Simulation summary

beta-Ag2Te in P21/c; r2SCAN meta-GGA; volume 23.0 Å³ per atom [measured: volume = 22.56 Å³/atom (297 K, diffraction)]
ordered Si0.5Ge0.5 in #8, -0.8% (001) biaxial strain; DFT (PBE); lattice constant a 20.65 Å; lattice constant b 3.940 Å; lattice constant c 6.813 Å; density 3.835 g/cm³; mean distance to the nearest neighbour 2.400 Å; shortest distance from Si to its first shell of neighbours 2.371 Å
ordered GeS0.5Se0.5, atomically thin sheet, ε_biax = -2% in plane; HSE06@PBE; ionization potential 4.14 eV
AuCuSn2 in #156, -2% [0001] uniaxial strain; DFT (PBEsol); volume 20.1 Å³ per atom